formula & symmetry & system & method & result & expt. \\
\hline
rhombohedral LaCo2Si (lanthanum cobalt silicide) & #166 & - & MACE-MPA-0 (machine-learned potential) & atomic volume 18 Å^3/atom & - \\
graphitic zinc monoxide & - & - & HSE12s & atomic volume 11 Å^3/atom & ZnO (P63mc): volume = 11.80 Å³/atom (diffraction) \\
trigonal HfNbSi2C4 & #156 & -0.75% biaxial strain in the (0001) plane & MS2 & electronic density of states near the Fermi level (within about 0.2 eV) 0.376 states/eV per atom & - \\
tetragonal intermetallic TiMnPt2 & #139 & - & r2SCAN & electronic density of states near the Fermi level (within about 0.4 eV) 0.658 states/eV per atom; spin polarization near the Fermi level -41.88 %; highest Gamma-point phonon wavenumber of the calculated cell 284.0 cm-1; maximum local spin moment 3.979 Bohr magnetons & - \\
famatinite Cu3SbS4 & - & +0.8% biaxial strain in the (100) plane & PBEsol & atomic volume 19 Å^3/atom & unstrained Cu3SbS4 (I-42m): volume = 19.55 Å³/atom (diffraction) \\
alpha-quartz germanium(IV) oxide & #152 & +1.5% biaxial strain in the (0001) plane & LDA & atomic volume 13 Å^3/atom & unstrained GeO2 (P3121): volume = 13.54 Å³/atom (298 K, diffraction) \\
monoclinic CuAl2Se3Br & #8 & - & LDA & average electron effective mass 0.18 m0 & - \\
monoclinic CdMgZnS3 (cadmium magnesium zinc sulfide) & #9 & - & HSE06 & computed bandgap 3.2 eV & - \\
Th3Te3H3IBr2 & Cm & - & SevenNet-0+D3(BJ) (machine-learned potential) & bulk modulus 22 GPa & - \\
tetragonal Al4PAsSb2 & #115 & - & HSE06 & ΔE_f -0.4 eV per atom & - \\
SrCa3Pt & Pm-3m & - & HSE06 & electronic density of states near the Fermi level (within about 0.2 eV) 0.430 states/eV per atom & - \\
BaHfP2O8 & C2/m & +0.75% uniaxial strain along [001] & r2SCAN & cell parameter a 8.531 Å; unit-cell parameter b 5.303 Å; lattice parameter c 7.950 Å; volumetric mass density 4.679 g/cm3; average nearest-neighbour interatomic distance 1.681 Å; distance from phosphorus to the closest atom in its first coordination shell 1.512 Å & - \\